Formula	Space group	Case	Theory	Remark	Result	observed
Na2OsCl6	R-3	-1% isotropic strain within the (0001) plane	HSE12s	-	largest atomic spin magnetic moment 1.688 μB	-
V4CrS4	I4/m	-	BLYP	-	density of states within about 0.2 eV of the Fermi energy 0.662 states/eV per atom	-
HfFe2	Fd-3m	↑↑↓↓ spin order	r2SCAN+SOC	-	density of states within about 0.2 eV of the Fermi energy 1.017 states/eV per atom; largest atomic spin magnetic moment 1.684 μB; largest single-atom μ_orb (magnitude) 0.038 μB	-
AuCu3	I4/mmm	+4.5% uniaxial strain parallel to [001]	optB86b-vdW	-	volume 13.3 A^3/atom	unstrained AuCu3 (Pm-3m): volume = 13.08 Å³/atom (diffraction)
CaCdAl4Ge2	R-3m	on the lattice of CaCuAl4Ge2	BEEF-vdW	-	density of states within about 0.2 eV of the Fermi energy 0.228 states/eV per atom	-
C12H36Cl12O6S6Tc3	P-1	-	vdW-DF-cx	-	largest atomic spin magnetic moment 2.337 μB	-
Ni6InGaN	P4/nmm	-	DFT (PBEsol)	-	density of states within about 0.4 eV of the Fermi energy 0.625 states/eV per atom; energy per atom referenced to the F-43m atomic arrangement -16.56 meV/atom	-
Si5C2Ge3	R3m	+6.75% [11-20]/[1-100] shear strain	GFN1-xTB (tight binding)	-	density of states within about 0.2 eV of the Fermi energy 0.116 states/eV per atom	-
SnCdSSe	Pm	-	rev-vdW-DF2	-	volume 24.2 A^3/atom	-
U2Ni3Al	P63/mmc	+2.4% uniaxial strain parallel to [11-20]	DFT (PBEsol)	-	volume 14.7 A^3/atom	-
hexagonal triuranium octaoxide	-	input structure: Amm2 (No. 38)	OFR2	doubtful: it includes the strain energy of another functional's geometry	formation energy from the elements -3.28 eV/atom	U3O8 (orthorhombic, Amm2): formation enthalpy = -3574.8 kJ/mol (298 K)
La3BiSe2	P-3m1	P = 0.5 GPa	vdW-DF2	-	density of states within about 0.2 eV of the Fermi energy 0.665 states/eV per atom	-
Li2SiO3	Cmc21	+3.6% uniaxial strain along [010]	HSE06@PBE	-	calculated E_gap 6.92 eV	-
Mn2CoSi	I4/mmm	-	PBEsol+DMFT	-	largest screened d-shell local moment in the paramagnetic phase 2.697 μB; largest instantaneous d-shell moment m_inst 3.048 μB	-
La2TaNbO8	C2	-0.8% biaxial strain in the (100) plane	SCAN	doubtful	electron effective mass 3.03 m_e	-
Rb2KAs	P63/mmc	(0001) in-plane biaxial strain of +1%, no out-of-plane cell relaxation	WC	-	density of states within about 0.2 eV of the Fermi energy 0.688 states/eV per atom	-